Calculated properties

AgF2H (R-3m) ((0001) in-plane biaxial strain of +2%) was studied in LDA, where its volume equals 13.4 Å³/atom.

lithium metasilicate (Cmc21) was studied in PET-MAD-S 1.6+D3(BJ) (machine-learned potential), where its volume equals 9.5 Å³/atom. As measured, it has a volume of 9.84 Å³/atom (diffraction).